First-principles data

Compound, Space group, Case, measured, Functional, Volume per atom [A^3/atom]
VCoP, Pnma, -, -, r2SCAN+rVV10, 11
Ta3C2, R-3m, nonmagnetic calculation, -, r2SCAN, 13
Ce3Te4, I-43d, -, -, r2SCAN, 32
Fe3Co4Ge, Im-3m, -, -, r2SCAN, 12
Pb16HfTi7O32, Cm, -, -, r2SCANh, 18
orthorhombic dinickel silicide, -, nonmagnetic calculation, Ni2Si (Pnma): volume = 10.87 Å³/atom (diffraction), r2SCAN, 11
Sr3Cd2Sn3, Cmcm, -, -, r2SCAN, 31
hafnium monoboride (HfB), Cmcm, -, -, r2SCAN, 13